At the PBE level, Mn2RuPt (space group Fm-3m, #225) shows a volume of 14.1 Å3/atom.
According to r2SCAN, Na2MgH4 (space group Pbam, #55) has a volume of 12.0 Å3/atom.
According to r2SCAN, CeRuSi (space group P4/nmm) has a volume of 20.4 Å3/atom. Measurements on CeRuSi (P4/nmm) find a volume of 20.24 Å³/atom (diffraction).
At the r2SCAN+rVV10 level, LiMnSb (space group P4222) shows a volume of 22.0 Å3/atom.
At the r2SCAN+U level, Co2O(SeO4)Cl (space group P2_1/m, #11) shows a volume of 14.4 Å3/atom.
At the r2SCAN level, CaIn2Te4 (space group I-4, #82) shows a volume of 39.7 Å3/atom.
According to r2SCAN+rVV10, TlCuF5 (space group C2/c, #15) has a volume of 13.6 Å3/atom.
At the r2SCAN level, Ba3CuMnSbO9 (space group Cmc2_1, #36) shows a volume of 13.4 Å3/atom.
At the PBE level, Rb2TeI6 (space group Fm-3m) shows a volume of 47.2 Å3/atom.
According to r2SCAN, BaCrSe3 (space group P6_3/mmc, #194) has a volume of 25.3 Å3/atom.
At the HSE06 level, Na2CuAs (space group Cmcm, #63) shows a volume of 21.2 Å3/atom.
According to r2SCAN+rVV10, Tl3VO4 (space group I-42m, #121) has a volume of 20.5 Å3/atom.
According to HSE06, CdFeO3 (space group R-3, #148) has a volume of 10.5 Å3/atom.
At the r2SCAN level, Lu2Be4O (space group P-6m2) shows a volume of 13.5 Å3/atom.
According to PBE, Re3O8 (space group Cmmm, #65) has a volume of 13.1 Å3/atom.
At the HSE06 level, NaLi3(SO4)2 (space group C2, #5) shows a volume of 11.2 Å3/atom.
At the PBE level, CsTlBa2I6 (space group R3, #146) shows a volume of 56.6 Å3/atom.
At the PBE level, BaGdF5 (space group C2/c, #15) shows a volume of 15.9 Å3/atom.
At the r2SCAN level, Li3Bi (space group P6_3/mmc, #194) shows a volume of 21.1 Å3/atom.
At the r2SCAN+rVV10 level, GeO2 (space group Pnma) shows a volume of 10.0 Å3/atom. In experiments on GeO2 (P42/mnm), the volume is 9.21 Å³/atom (diffraction).
According to r2SCAN+rVV10, LiCrO2 (space group P6_3mc, #186) has a volume of 8.7 Å3/atom. When LiCrO2 (R-3m) is measured, the volume is 8.76 Å³/atom (diffraction).
At the r2SCAN level, ReIr (space group Pmma, #51) (NM calculation) shows a volume of 14.3 Å3/atom.
According to r2SCAN, YThFe4Ge2Si2 (space group P4/mmm, #123) has a volume of 16.8 Å3/atom.
At the r2SCAN+rVV10 level, ThGeI6 (space group P-31c) shows a volume of 40.8 Å3/atom.